PBEsol predicts that VPtAl [F-43m, cubic] (in the TaPtAl lattice) (remark: doubtful: the gap is so narrow that the bands may be crossed or inverted) has a calculated band gap of 0.05 eV.
HSE06 gives SrGaInS4 [P4/nbm, tetragonal] a lowest Γ-point phonon frequency excluding acoustic modes (imaginary reported as negative) of 46.41 1/cm.
r2SCAN predicts that Au5Sn [R32, rhombohedral] (uniaxially strained by +1.5% along [0001], zero transverse strain) has a lowest Γ-point phonon frequency excluding acoustic modes (imaginary reported as negative) of 29.08 1/cm.
r2SCAN predicts that zinc blende gallium arsenide [F-43m, cubic] (shear strain of +1.5% between the [110] and [001] directions) has a total energy per atom referenced to zero strain of 0.952 meV per atom and a τ_shear of 0.899 GPa.
PET-MAD-S 1.6 (machine-learned potential) gives rock-salt SnTe [Fm-3m] (-1.5% uniaxial strain along [001]) a V/N of 32.2 Å3/atom. In the lab, unstrained SnTe (Fm-3m) shows a volume of 31.55 Å³/atom (diffraction).
PET-OMAD-S (machine-learned potential) gives La2Ru2GeSi [P4mm, tetragonal] (under an applied pressure of 8 GPa) a V/N of 19.3 Å3/atom.
vdW-DF-cx predicts that lautite (CuAsS) [Pnma, orthorhombic] has an electronic DOS in a window of about ±0.4 eV centered on the Fermi energy of 0.097 states/eV per atom.
PET-OMAD-S (machine-learned potential) gives titanium orthosilicate [Cmmm, orthorhombic] (under an applied pressure of 5 GPa) a V/N of 8.9 Å3/atom.
SCAN predicts that Mg3Cu2In [P4/mmm, tetragonal] (biaxial ε∥ = +1.5%, (001) plane) has an electronic DOS in a window of about ±0.2 eV centered on the Fermi energy of 0.288 states/eV per atom.
LDA gives zinc thiogallate [P-42m, tetragonal] a lowest Γ-point phonon frequency excluding acoustic modes (imaginary reported as negative) of 94.92 1/cm.
HSE06 predicts that Mn3ZnC [Pm-3m, cubic] (biaxial ε∥ = +2.4%, (110) plane) has a magnetic moment per atom of 2.22 μ_B/atom. When unstrained Mn3ZnC (perovskite, Pm-3m) is measured, the saturation moment per atom is 0.948 μB (ferromagnetic, per Mn atom).
r2SCAN gives ScZrN2 [C2/m] a V/N of 11.7 Å3/atom.
HSE06 gives CdZn3O4 [P-4m2, tetragonal] (+0.5% uniaxial strain parallel to [001]) a lowest Γ-point phonon frequency excluding acoustic modes (imaginary reported as negative) of 72.06 1/cm.
PBEsol gives Pd5AgTe [P4/mmm] a lowest Γ-point phonon frequency excluding acoustic modes (imaginary reported as negative) of 95.58 1/cm, a phonon-limited basal-plane resistivity at 300 K of 9.692 μΩ-cm, a ρph(300 K) along c of 6.880 μΩ-cm, a λep of 0.185 and a conduction-electron mean free path at 300 K of 16.78 nm.
LDA predicts that Lu2TeSeH2 [P-6m2, hexagonal] (1/1 SL) has a calculated band gap of 1.20 eV.
HSEsol+SOC predicts that Ta3VN2 [P3m1, trigonal] has a calculated band gap of 0.00 eV.